First-principles data

r²SCAN+rVV10 and r²SCAN predicts that rock-salt TlCl in Fm-3m has an electron Frohlich coupling of 2.63, an electron polaron binding of 57 meV, an electron polaron mass of 0.58 m_e, a hole Frohlich coupling of 2.99, a hole polaron binding of 65 meV and a hole polaron mass of 0.82 m_e.
r²SCAN predicts that GeNb3O6 in P63/mcm, #193 (remark: has imaginary modes; may be too low, without LO-TO splitting) has a highest phonon frequency of 665 cm-1.
r²SCAN gives Fe2KAs2 in I4/mmm, #139 a calculated band gap of 0.1 eV. In experiments on it, the band gap is 0 eV (a metal, no gap).
r²SCAN + spin-orbit coupling predicts that hole transport in RhTaGe in Pnma, #62 (remark: The undoped crystal's own electrons and holes change the coefficient by 10 μV/K or more up to 10²¹ per cm³ at 300 K, up to 10²¹ at 600 K and up to 10²¹ at 900 K, and the second set's often at heavier doping and lower temperature too. Those values hang on the overlap, and on giving electrons and holes the same relaxation time. HSE06 gives these bands no gap) has a Seebeck coefficient at 600 K (doping 1e+18 per cm³) of 11 μV/K, a Seebeck coefficient at 600 K (doping 1e+19 per cm³) of 12 μV/K, a Seebeck coefficient at 600 K (doping 1e+20 per cm³) of 14 μV/K and a Seebeck coefficient at 600 K (doping 1e+21 per cm³) of 27 μV/K.